DFT results

| compound | space group | system | theory | V/N [Å³ per atom] | experiment |
|---|---|---|---|---|---|
| In2Al3As5 | R3m | -4.5% biaxial strain in the (0001) plane | PET-OMat-S+D3(BJ) (machine-learned potential) | 23 | - |
| K3NaMnCl6 | R-3c | nonmagnetic calculation | DFT (LDA) | 22 | K3NaMnCl6 (R-3c): volume 26.80 Å³/atom (diffraction) |
| tantalum pentoxide (Ta2O5) | Pbam | biaxial ε_∥ = +1.2%, (010) plane | DFT (LDA) | 17 | unstrained Ta2O5 (Pmmm): volume 12.73 Å³/atom (diffraction) |
| Hf2ZrSe6 | P-3m1 | -1.2% biaxial strain in the (0001) plane | PET-OMat-S+D3(BJ) (machine-learned potential) | 24 | - |